Calculated properties

Within DFT (PBEsol), MgZnSSe [P3m1] is found to have an elastic stiffness constant C33 of 111.2 GPa, an elastic stiffness constant C44 of 17.06 GPa, a Poisson's ratio (Hill) of 0.342, a longitudinal sound speed in the polycrystalline material of 4.883 km/s, a transverse sound velocity vt of the polycrystalline aggregate of 2.395 km/s and a θD^el of 283.8 K.

In the lab, ZrOs2 (P63/mmc) shows a Debye temperature of 346 K (polycrystal, calorimetric, low-temperature heat capacity). MgZn2-type ZrOs2 was studied in DFT (PBEsol), where its elastic stiffness constant C33 equals 424.4 GPa, its elastic stiffness constant C44 equals 81.14 GPa, its Poisson's ratio (Hill) equals 0.349, its longitudinal sound speed in the polycrystalline material equals 5.144 km/s, its transverse sound velocity vt of the polycrystalline aggregate equals 2.480 km/s and its θD^el equals 326.1 K.

HfTaNb2C4 [P4/mmm] was studied in r2SCAN meta-GGA, where its elastic stiffness constant C33 equals 648.6 GPa, its elastic stiffness constant C44 equals 188.1 GPa, its Poisson's ratio (Hill) equals 0.212, its longitudinal sound speed in the polycrystalline material equals 7.412 km/s, its transverse sound velocity vt of the polycrystalline aggregate equals 4.478 km/s and its θD^el equals 653.4 K.

ordered Sc0.5Al0.5N [P-4m2] was studied in DFT (PBEsol), where its elastic stiffness constant C33 equals 227.1 GPa, its elastic stiffness constant C44 equals 70.94 GPa, its Poisson's ratio (Hill) equals 0.345, its longitudinal sound speed in the polycrystalline material equals 8.553 km/s, its transverse sound velocity vt of the polycrystalline aggregate equals 4.163 km/s and its θD^el equals 603.8 K.

Experiment gives MoB2 (phase not stated) a Debye temperature of 534 K (calorimetric, low-temperature heat capacity). MoB2 [P63/mmc] was studied in DFT (PBEsol), where its elastic stiffness constant C33 equals 888.9 GPa, its elastic stiffness constant C44 equals 259.5 GPa, its Poisson's ratio (Hill) equals 0.195, its longitudinal sound speed in the polycrystalline material equals 9.342 km/s, its transverse sound velocity vt of the polycrystalline aggregate equals 5.751 km/s and its θD^el equals 895.4 K.

Measurements on Be (P63/mmc) at ambient pressure find a Poisson's ratio of 0.05 (isotropic), a longitudinal speed of sound of 12890 m/s (293 K), a transverse speed of sound of 8880 m/s (293 K) and a Debye temperature of 1440 K (compiled low-temperature limit). Measurements on Be (hcp, P63/mmc) at ambient pressure find a C44 of 162.5 GPa (single crystal, 298 K). Measurements on Be (hexagonal, P63/mmc) at ambient pressure find a C33 of 336 GPa (single crystal, 298 K, adiabatic). Within DFT (PBEsol), Be [P63/mmc] (at 4.5 GPa) is found to have an elastic stiffness constant C33 of 414.6 GPa, an elastic stiffness constant C44 of 174.8 GPa, a Poisson's ratio (Hill) of 0.068, a longitudinal sound speed in the polycrystalline material of 13.58 km/s, a transverse sound velocity vt of the polycrystalline aggregate of 9.245 km/s and a θD^el of 1527 K.

Experimentally, unstrained SiC (phase not stated) has a Poisson's ratio of 0.17 (single crystal). Within rev-vdW-DF2, SiC [P-6m2] ((0001) in-plane biaxial strain of -1%) is found to have an elastic stiffness constant C33 of 33.24 GPa, an elastic stiffness constant C44 of 9.46 GPa, an energy difference ΔE with respect to the unstrained lattice of 6.238 meV per atom, an average in-plane stress (tensile positive) of -7.239 GPa and a Poisson's ratio (Hill) of 0.258.

In the lab, BP (F-43m) shows a Poisson's ratio of 0.19. wurtzite BP was studied in DFT (PBEsol), where its elastic stiffness constant C33 equals 465.1 GPa, its elastic stiffness constant C44 equals 133.9 GPa, its highest Γ-point phonon frequency of the simulation cell equals 806.9 cm^-1, its Poisson's ratio (Hill) equals 0.135, its longitudinal sound speed in the polycrystalline material equals 11.37 km/s and its transverse sound velocity vt of the polycrystalline aggregate equals 7.390 km/s.

O3-NaRhO2 [R-3m] was studied in DFT (PBEsol), where its elastic stiffness constant C33 equals 163.1 GPa, its elastic stiffness constant C44 equals 57.85 GPa, its Poisson's ratio (Hill) equals 0.271, its longitudinal sound speed in the polycrystalline material equals 6.057 km/s, its transverse sound velocity vt of the polycrystalline aggregate equals 3.397 km/s and its θD^el equals 509.7 K.

TiTaAl2 [P4/mmm] was studied in DFT (PBEsol), where its elastic stiffness constant C33 equals 208.6 GPa, its elastic stiffness constant C44 equals 121.6 GPa, its polarization-averaged intraband plasma energy equals 5.159 eV, its intraband plasma frequency ωp (E ∥ ab) equals 5.078 eV, its free-carrier plasma energy in the c direction equals 5.318 eV and its bulk resistivity × MFP, directional mean equals 9.973 10⁻¹⁶ Ω m².

KCdAs [P4/nmm] was studied in DFT (PBEsol), where its elastic stiffness constant C33 equals 43.24 GPa, its elastic stiffness constant C44 equals 12.92 GPa, its Poisson's ratio (Hill) equals 0.256, its longitudinal sound speed in the polycrystalline material equals 3.361 km/s, its transverse sound velocity vt of the polycrystalline aggregate equals 1.925 km/s and its θD^el equals 212.6 K.

Within DFT (PBEsol), NaHF2 [R-3m] is found to have an elastic stiffness constant C33 of 94.95 GPa, an elastic stiffness constant C44 of 6.09 GPa, a Poisson's ratio (Hill) of 0.356, a longitudinal sound speed in the polycrystalline material of 4.744 km/s, a transverse sound velocity vt of the polycrystalline aggregate of 2.244 km/s and a θD^el of 327.5 K.

In the lab, Ga0.5Al0.5Sb (alloy, F-43m) shows a Knoop hardness of 335 kgf/mm² (polycrystal). Within DFT (PBEsol), ordered Ga0.5Al0.5Sb [R3m] is found to have an elastic stiffness constant C33 of 103.7 GPa, an elastic stiffness constant C44 of 26.38 GPa, a Poisson's ratio (Hill) of 0.262, a HV (empirical estimate) of 4.513 GPa, a longitudinal sound speed in the polycrystalline material of 4.358 km/s and a transverse sound velocity vt of the polycrystalline aggregate of 2.477 km/s.

NbTi3N4 [P4/mmm] was studied in r2SCAN meta-GGA, where its elastic stiffness constant C33 equals 656.3 GPa, its elastic stiffness constant C44 equals 152.0 GPa, its Poisson's ratio (Hill) equals 0.248, its longitudinal sound speed in the polycrystalline material equals 9.420 km/s, its transverse sound velocity vt of the polycrystalline aggregate equals 5.452 km/s and its θD^el equals 841.0 K.

beta-KBiS2 was studied in DFT (PBEsol), where its elastic stiffness constant C33 equals 64.50 GPa, its elastic stiffness constant C44 equals 26.67 GPa, its Poisson's ratio (Hill) equals 0.254, its longitudinal sound speed in the polycrystalline material equals 3.910 km/s, its transverse sound velocity vt of the polycrystalline aggregate equals 2.244 km/s and its θD^el equals 248.7 K.

GaBP2 [P-4m2] ((001) in-plane biaxial strain of +1%) was studied in DFT (PBEsol), where its elastic stiffness constant C33 equals 215.0 GPa, its elastic stiffness constant C44 equals 98.81 GPa, its energy difference ΔE with respect to the unstrained lattice equals 2.084 meV per atom, its average in-plane stress (tensile positive) equals 2.158 GPa, its Poisson's ratio (Hill) equals 0.203 and its longitudinal sound speed in the polycrystalline material equals 7.648 km/s.

α-MgH2 [P42/mnm] was studied in DFT (PBEsol), where its elastic stiffness constant C33 equals 132.3 GPa, its elastic stiffness constant C44 equals 36.55 GPa, its Poisson's ratio (Hill) equals 0.239, its longitudinal sound speed in the polycrystalline material equals 8.093 km/s, its transverse sound velocity vt of the polycrystalline aggregate equals 4.737 km/s and its θD^el equals 725.8 K.

Ga2AlP3 [I-4m2] was studied in DFT (PBEsol), where its elastic stiffness constant C33 equals 131.7 GPa, its elastic stiffness constant C44 equals 63.97 GPa, its Poisson's ratio (Hill) equals 0.253, its HV (empirical estimate) equals 7.617 GPa, its longitudinal sound speed in the polycrystalline material equals 6.559 km/s and its transverse sound velocity vt of the polycrystalline aggregate equals 3.771 km/s.

LiCoSe2 [R-3m] was studied in DFT (PBEsol), where its elastic stiffness constant C33 equals 69.56 GPa, its elastic stiffness constant C44 equals 22.56 GPa, its Poisson's ratio (Hill) equals 0.276, its longitudinal sound speed in the polycrystalline material equals 4.359 km/s, its transverse sound velocity vt of the polycrystalline aggregate equals 2.426 km/s and its θD^el equals 316.8 K.

Within DFT (PBEsol), CdMgSSe [P3m1] is found to have an elastic stiffness constant C33 of 82.53 GPa, an elastic stiffness constant C44 of 13.76 GPa, a Poisson's ratio (Hill) of 0.368, a longitudinal sound speed in the polycrystalline material of 4.309 km/s, a transverse sound velocity vt of the polycrystalline aggregate of 1.969 km/s and a θD^el of 224.8 K.

Within DFT-LDA, CuIr [P-6m2] is found to have an elastic stiffness constant C33 of 425.6 GPa, an elastic stiffness constant C44 of 66.59 GPa, a Poisson's ratio (Hill) of 0.340, a longitudinal sound speed in the polycrystalline material of 5.021 km/s, a transverse sound velocity vt of the polycrystalline aggregate of 2.471 km/s and a θD^el of 354.0 K.

Ti3HfCN3 [P4mm] was studied in DFT (PBEsol), where its elastic stiffness constant C33 equals 570.0 GPa, its elastic stiffness constant C44 equals 163.1 GPa, its Poisson's ratio (Hill) equals 0.218, its longitudinal sound speed in the polycrystalline material equals 8.263 km/s, its transverse sound velocity vt of the polycrystalline aggregate equals 4.960 km/s and its θD^el equals 756.2 K.

As measured, LiNbO3 (R3c) at ambient pressure has a C33 of 245 GPa (single crystal, constant field), a C44 of 60 GPa (single crystal, constant field), a longitudinal speed of sound of 6.57 km/s (acoustic velocity for backward Brillouin scattering) and a Debye temperature of 569.2 K (293 K, from elastic constants, Hill average from single-crystal elastic constants, resonance). As measured, LiNbO3 (trigonal, R3c) at ambient pressure has a Poisson's ratio of 0.261 (single crystal, 298 K, Hill average of single-crystal constants, adiabatic, ultrasonic pulse) and a transverse speed of sound of 3.777 km/s (single crystal, 293 K, Hill average of single-crystal constants, adiabatic, resonance). Within DFT (PBEsol), ferroelectric LiNbO3 [R3c] (at 8 GPa) is found to have an elastic stiffness constant C33 of 272.3 GPa, an elastic stiffness constant C44 of 77.94 GPa, a Poisson's ratio (Hill) of 0.280, a longitudinal sound speed in the polycrystalline material of 7.171 km/s, a transverse sound velocity vt of the polycrystalline aggregate of 3.964 km/s and a θD^el of 612.4 K.

Within DFT (PBEsol), ordered Cd0.5Hg0.5S [P-4m2] is found to have an elastic stiffness constant C33 of 72.03 GPa, an elastic stiffness constant C44 of 24.83 GPa, a Poisson's ratio (Hill) of 0.375, a longitudinal sound speed in the polycrystalline material of 3.652 km/s, a transverse sound velocity vt of the polycrystalline aggregate of 1.633 km/s and a θD^el of 187.2 K.

Within DFT (PBEsol), ordered In0.5Al0.5N [P3m1] is found to have an elastic stiffness constant C33 of 332.4 GPa, an elastic stiffness constant C44 of 62.21 GPa, a Poisson's ratio (Hill) of 0.298, a HV (empirical estimate) of 11.42 GPa, a longitudinal sound speed in the polycrystalline material of 6.931 km/s and a transverse sound velocity vt of the polycrystalline aggregate of 3.714 km/s.

Within r2SCAN meta-GGA, HfTa2C3 [P-3m1] is found to have an elastic stiffness constant C33 of 573.6 GPa, an elastic stiffness constant C44 of 250.9 GPa, a Poisson's ratio (Hill) of 0.203, a longitudinal sound speed in the polycrystalline material of 6.643 km/s, a transverse sound velocity vt of the polycrystalline aggregate of 4.056 km/s and a θD^el of 590.6 K.

Experimentally, unstrained SiO2 (amorphous, fused silica) has a longitudinal speed of sound of 6000 m/s (298 K, approximate typical value). Experimentally, unstrained SiO2 (amorphous, vitreous) has a Poisson's ratio of 0.17 (298 K). Within DFT (PBEsol), β-cristobalite SiO2 [I-42d] ((001) in-plane biaxial strain of -1.5%) is found to have an elastic stiffness constant C33 of 88.52 GPa, an elastic stiffness constant C44 of 22.94 GPa, an energy difference ΔE with respect to the unstrained lattice of 0.991 meV per atom, an average in-plane stress (tensile positive) of -0.575 GPa, a Poisson's ratio (Hill) of 0.076 and a longitudinal sound speed in the polycrystalline material of 5.322 km/s.

Ge2SiC [P-4m2] (uniaxial strain ∥ [001]: -1%) was studied in DFT (PBEsol), where its elastic stiffness constant C33 equals 204.2 GPa, its elastic stiffness constant C44 equals 95.75 GPa, its energy difference ΔE with respect to the unstrained lattice equals 0.825 meV per atom, its tension-positive uniaxial stress equals -1.636 GPa, its Poisson's ratio (Hill) equals 0.229 and its longitudinal sound speed in the polycrystalline material equals 6.703 km/s.

Within DFT (PBEsol), cristobalite-type BAsO4 ((001) in-plane biaxial strain of +0.5%) is found to have an elastic stiffness constant C33 of 103.1 GPa, an elastic stiffness constant C44 of 48.24 GPa, an energy difference ΔE with respect to the unstrained lattice of 0.066 meV per atom, an average in-plane stress (tensile positive) of 0.327 GPa, a Poisson's ratio (Hill) of 0.185 and a longitudinal sound speed in the polycrystalline material of 5.457 km/s.

Within r2SCAN meta-GGA, Zr2HfCN2 [I4/mmm] is found to have an elastic stiffness constant C33 of 531.0 GPa, an elastic stiffness constant C44 of 164.2 GPa, a polarization-averaged intraband plasma energy of 6.788 eV, an intraband plasma frequency ωp (E ∥ ab) of 7.274 eV, a free-carrier plasma energy in the c direction of 5.693 eV and a bulk resistivity × MFP, directional mean of 10.19 10⁻¹⁶ Ω m².

Within DFT (PBEsol), IrHg2 [P4/mmm] is found to have an elastic stiffness constant C33 of 243.6 GPa, an elastic stiffness constant C44 of 69.61 GPa, a Poisson's ratio (Hill) of 0.320, a longitudinal sound speed in the polycrystalline material of 3.592 km/s, a transverse sound velocity vt of the polycrystalline aggregate of 1.848 km/s and a θD^el of 222.8 K.

KYS2 [R-3m] was studied in DFT (PBEsol), where its elastic stiffness constant C33 equals 77.13 GPa, its elastic stiffness constant C44 equals 28.72 GPa, its Poisson's ratio (Hill) equals 0.236, its longitudinal sound speed in the polycrystalline material equals 5.229 km/s, its transverse sound velocity vt of the polycrystalline aggregate equals 3.072 km/s and its θD^el equals 346.5 K.